## Zr<sub>3</sub>Si<sub>3</sub>N<sub>8</sub> (No. 159)
PET-OMAD-S (machine-learned potential) results
remark: without LO-TO splitting
top zone-centre optical mode: 933 cm⁻¹

## Ba<sub>5</sub>As<sub>3</sub>H (No. 193)
PET-OMAD-S (machine-learned potential) results
mean atomic volume: 31 Å3/atom

## ZrS2 (P42/nmc)
HSE06@PBE results
calculated VBM–CBM gap: 1.9 eV
experimental value: ZrS2 (P-3m1): band gap 1.68 eV (n-type)

## TaWMo2Se8 (Cm), +0.75% uniaxial strain along [010]
LDA results
E<sub>strained</sub> − E<sub>unstrained</sub>: 0.615 meV per atom
σ (uniaxial, tension positive): 1.297 GPa

## CaSrTi2O6 (P4/mmm)
MACE-MPA-0 (machine-learned potential) results
E<sub>form</sub>: -3.3 eV/atom

## RbNbO<sub>3</sub> (No. 38), keeping the KNbO<sub>3</sub> lattice
HSE06@PBE results
calculated direct gap E<sub>g</sub>,dir: 4.424 eV

## FePd<sub>3</sub>Cu<sub>3</sub>Al (No. 115), (001) plane strained biaxially by +2.4%
PBEsol results
a-axis length: 3.783 Å
lattice parameter c: 7.363 Å
volumetric mass density: 9.340 g cm⁻³
avg. NN distance r<sub>NN</sub>: 2.613 Å
min. Fe–1NN distance: 2.657 Å
longest Fe–X distance (X = first-shell neighbor): 2.694 Å

## LiBGeO<sub>4</sub> (No. 82), +2.4% biaxial (001) strain at constant perpendicular cell length
SevenNet-0 (machine-learned potential) results
E<sub>strained</sub> − E<sub>unstrained</sub>: 6.504 meV per atom
mean biaxial stress (tension positive): 3.983 GPa

## AgCuSe (No. 63)
PET-OMat-S+D3(BJ) (machine-learned potential) results
mean atomic volume: 19 Å3/atom
experimental value: AgCuSe (Pmmn): volume 17.57 Å³/atom (diffraction)

## alpha-quartz SiO2 (P3121), +2% uniaxial strain along [0001]
SevenNet-l3i5 (machine-learned potential) results
E<sub>strained</sub> − E<sub>unstrained</sub>: 1.415 meV per atom
σ (uniaxial, tension positive): 1.688 GPa

## ScFeCl<sub>6</sub>, 2D sheet, biaxial strain ε<sub>∥</sub> = +1%
PBE results
net magnetization: 0.6 Bohr magnetons per atom

## VTi2NiSi4 (Pm)
PET-OMat-S (machine-learned potential) results
remark: without LO-TO splitting
top zone-centre optical mode: 458 cm⁻¹

## NbN (P63mc)
optB88-vdW results
N(E) within ~0.2 eV of E<sub>F</sub>: 0.294 states/eV per atom
mean Fermi velocity ⟨v<sub>F</sub>⟩: 3.229 10⁵ m/s

## CrMoN<sub>2</sub> (No. 164), keeping the NbMoN<sub>2</sub> lattice
r²SCAN results
net magnetization: 0.6 Bohr magnetons per atom

## ReMoO<sub>6</sub> (No. 74), under an applied pressure of 4.5 GPa
BLYP results
N(E) within ~0.4 eV of E<sub>F</sub>: 0.180 states/eV per atom

## In<sub>3</sub>P<sub>2</sub>As (No. 21), +1.5% uniaxial strain parallel to [010]
PBE+D3(BJ) results
remark: doubtful: the gap is so narrow that the bands may be crossed or inverted
calculated VBM–CBM gap: 0.0 eV

## Al<sub>2</sub>PSb (No. 156)
PBEsol results
E<sub>form</sub>: -0.3 eV/atom

## Mg<sub>4</sub>ZnO<sub>5</sub> (No. 87)
PBE+D3(BJ) results
CBM effective mass: 0.32 m_e

## IrCo<sub>2</sub>Si<sub>6</sub> (No. 164), under an applied pressure of 5 GPa
r²SCAN results
calculated VBM–CBM gap: 0.0 eV

## ScGaO<sub>3</sub> (No. 161), (0001) plane strained biaxially by -2%
PBE results
remark: doubtful
E<sub>strained</sub> − E<sub>unstrained</sub>: 10.88 meV per atom

## 3C-SiC (No. 216)
PBE results
remark: doubtful: it includes the strain energy of another functional's geometry
E − E(P3m1): 0.32 meV per atom

## ZrSSe, 2D sheet
HSE06 results
E<sub>vac</sub> − E<sub>VBM</sub>: 6.4 eV

## InAlN<sub>2</sub> (No. 166)
GLLB-SC results
calculated direct gap E<sub>g</sub>,dir: 3.587 eV
experimental value: Al0.5In0.5N (alloy, wurtzite, P63mc): optical gap 2.56 eV (film, sputtered on sapphire, degenerate n-type 10^20-10^21 cm-3, Burstein-Moss shifted)

## CdZn<sub>2</sub>S<sub>3</sub> (No. 119), (001) plane strained biaxially by -2%
PBE+D3(BJ) results
mean atomic volume: 21 Å3/atom